First-principles data

According to rev-vdW-DF2, Mg3CdO4 in Pm-3m (+2% biaxial strain in the (110) plane) has a strain energy per atom of 7.655 meV/atom and a mean biaxial stress (tension positive) of 5.803 GPa.
At the DFT (PBEsol) level, GaAlPAs in Pmm2, no. 25 (+1% biaxial (001) strain at constant perpendicular cell length) (remark: doubtful) shows an average electronic part of the relative permittivity of 10.68 and a directionally averaged long-wavelength refractive index of 3.267.
According to DFT (PBEsol), Ba4Zr3SnO12 in P4/mmm, no. 123 (+2% biaxial (001) strain at constant perpendicular cell length) has a strain energy per atom of 13.31 meV/atom and a mean biaxial stress (tension positive) of 6.984 GPa.
According to DFT-LDA, ZnSiN2 in P-6m2, no. 187 (at 2 gigapascals) has a D(E) averaged from about 0.2 eV below to about 0.2 eV above EF of 0.374 states/eV per atom and an average Fermi velocity of 3.546 10⁵ m/s.
At the DFT (PBEsol) level, GaIn3N4 in P-43m shows a mass density of 6.785 g cm⁻³, a mean nearest-neighbour (NN) spacing of 2.042 Å, a lattice constant a of 4.864 Å and an average distance from the In site to its 4 nearest neighbors of 2.154 Å.
At the DFT-LDA level, WSTe in P-3m1, no. 164 ((0001)-plane biaxial strain: -2.25%) (remark: without LO-TO splitting) shows an ω_max(Γ) of 414 cm⁻¹.
At the MACE-MPA-0 (machine-learned potential) level, Cs2ZnF4 in I4/mmm, no. 139 (at 2 gigapascals) shows a mean atomic volume of 18.9 Å3/atom.
According to HSE06 hybrid DFT, Mg2Ge2N3Cl3 in R3 (+1.2% biaxial strain in the (10-10) plane) has a calculated electronic band gap of 3.02 eV.
According to DFT (PBEsol), CdMgSTe in R3m, no. 160 ((10-10)-plane biaxial strain: +1%) has a calculated electronic band gap of 0.56 eV.
At the r2SCAN meta-GGA level, a sheet of TiF3 shows a largest single-site spin moment (m_max) of 0.908 μ_B.
At the HSE06@PBE level, Ba2YInSe5 in Cmc21 (+0.5% biaxial strain in the (001) plane) shows a calculated smallest valence-to-conduction band gap at the same k-point of 1.982 eV. Experiment gives unstrained Ba2YInSe5 (Cmc21) a band gap of 2.31 eV (powder, diffuse reflectance).
According to PET-OMat-S (machine-learned potential), GaAlNP in P3m1 has a mean atomic volume of 15.4 Å3/atom.
According to PET-MAD-S 1.6 (machine-learned potential), MgCdSn2O6 in R3, no. 146 has an arithmetic mean of the Voigt and Reuss shear moduli of 66.58 GPa, a VRH-averaged elastic modulus E of 174.3 GPa, an elastic stiffness c11 of 294.8 GPa, an elastic stiffness c12 of 139.2 GPa, an elastic stiffness c13 of 87.62 GPa and an elastic stiffness c33 of 197.1 GPa.
According to PET-OMat-S (machine-learned potential), CePtIn in P-62m has a mean atomic volume of 23.0 Å3/atom.
At the DFT (PBE) level, AlGa2N3 in P-3m1, no. 164 shows a calculated smallest valence-to-conduction band gap at the same k-point of 2.388 eV. Measurements on AlGa2N3 (alloy, P63mc) find a band gap of 4.09 eV (film, photoluminescence peak).
At the PBE+D3(BJ) level, Zn3In2S6 in P3m1, no. 156 (remark: without LO-TO splitting) shows an ω_max(Γ) of 386 cm⁻¹.
According to PBE+D3(BJ), V3ReS6Se2 in P3m1, no. 156 has an enthalpy of formation of -0.79 eV per atom.
At the DFT (PBEsol) level, Fe2Co3Ni3 in R-3m shows a mean atomic volume of 10.7 Å3/atom.
At the r2SCAN meta-GGA level, MgNi2Ga in Fm-3m, no. 225 shows a calculated electronic band gap of 0.00 eV.
According to DFT (PBEsol), a sheet of Ag3Ga3S2Se4 has an enthalpy of formation of -0.27 eV per atom.
At the DFT (PBEsol) level, Y2InGaO6 in P-6m2, no. 187 ((10-10)-plane biaxial strain: -1%) shows a mean atomic volume of 13.1 Å3/atom.
At the DFT (PBEsol) level, ε-FeSi-type NiSi shows a mass density of 6.456 g cm⁻³, a mean nearest-neighbour (NN) spacing of 2.342 Å, a lattice constant a of 4.469 Å and an average distance from the Ni site to its 13 nearest neighbors of 2.560 Å. Experimentally, NiSi (B31 (MnP type), Pnma) has a density of 5.86 g/cm³.
According to RPBE, AgVTe2 in R-3m (remark: not the ground state) has a magnetic moment of 0.52 μ_B/atom.
According to DFT (PBE), Au3Cu2Ag3 in P-4m2 (+3% biaxial strain in the (001) plane) (remark: doubtful: the k-mesh, or the interpolation on it, may be too coarse) has a D(E) averaged from about 0.2 eV below to about 0.2 eV above EF of 0.287 states/eV per atom.